Computed values

[DFT (PBEsol)] orthorhombic Mg₃Se₂Te (Imm2): theoretical band-gap energy = 1.95 eV
[SCAN] tetragonal CaPtCN (P4/nmm): theoretical band-gap energy = 0.00 eV
[PET-OMAD-S (machine-learned potential)] SrLaAg2Ga2 (P-3m1), -1.2% uniaxial strain along [11-20] (remark: doubtful: it relaxed to a cell whose proportions differ from the given one's by over 8%): lowest q = 0 optical phonon frequency ν_opt (minus sign if imaginary) = 70.60 cm⁻¹
[DFT-LDA] cubic ZrRuAl₂ (F4̄3m): lowest q = 0 optical phonon frequency ν_opt (minus sign if imaginary) = 163.2 cm⁻¹
[hybrid DFT (HSE06)] Cd2Si (Fm-3m): theoretical band-gap energy = 0.00 eV
[DFT (r2SCAN)] monoclinic VTaGe₄ (C2/m), pressure: 10 GPa: longest Ge bond length in the first coordination shell = 3.384 Å, relative volume variation = -5.604 %
[WC] tetragonal NaLi₂N (I4̄m2): lowest q = 0 optical phonon frequency ν_opt (minus sign if imaginary) = 172.4 cm⁻¹
[DFT (PBEsol)] tetragonal K₂MgCl₂I₂ (I4/mmm): V/N = 31.3 Å3/atom
[r2SCAN+D3(BJ)] trigonal ordered PtSe₁.₂Te₀.₈ (P3m1), pressure: 1.5 GPa (remark: without LO-TO splitting): ω_max(Γ) = 210 cm⁻¹
[DFT (r2SCAN)] orthorhombic RuPt₃ (Pmmm): V/N = 14.8 Å3/atom
[hybrid DFT (HSE06)] trigonal MoSiN₂ (P3m1): DOS near EF (about ±0.2 eV) = 0.113 states/eV per atom
[DFT (r2SCAN)] tetragonal Al₂CTe (I4̄2d): calculated density = 4.305 g cm⁻³, mean distance to the closest neighbouring atom = 2.176 Å, a-axis length = 5.453 Å, c lattice constant = 10.04 Å, average Te-site bond length (4 nearest neighbors) = 2.719 Å
[rVV10] triclinic NBrCl (P1̄), (100) biaxial strain, ε∥ = +2.4%, ε⊥ = 0: energy relative to the unstrained structure = 2.021 meV/atom, half-trace of the in-plane stress tensor (compression negative) = 0.461 GPa
[hybrid DFT (HSE06)] rock-salt ScN, biaxially strained by +1.5% in the (110) plane: V/N = 11.6 Å3/atom [measured: unstrained ScN (Fm-3m): volume 11.46 Å³/atom (diffraction)]
[DFT (r2SCAN)] hexagonal Hf₂V₃NbN₆ (P6̄m2), in the Hf₂Ta₃NbN₆ lattice: phonon-limited in-plane resistivity ρab at 300 K = 58.68 μΩ-cm, phonon contribution to the c-axis resistivity at 300 K = 344.9 μΩ-cm, e-ph coupling constant = 0.496, electron mean free path at 300 K = 3.034 nm
[OFR2] Sc4Ag4AlIn3 (Imm2) (remark: doubtful: it includes the strain energy of another functional's geometry): mixing energy relative to ScAgIn and ScAgAl in the P6̄m2 structure = 3.092 meV/atom